GGA-PBE gives ZrAgTeSe (R3m) a theoretical bandgap energy of 0.00 eV.

Measurements on AlGaCu2Te4 (alloy, I-42d) find a band gap of 1.45 eV (nanostructure). PBEsol+D3 gives AlGaCu2Te4 (I-4) a theoretical minimum direct band gap of 0.855 eV.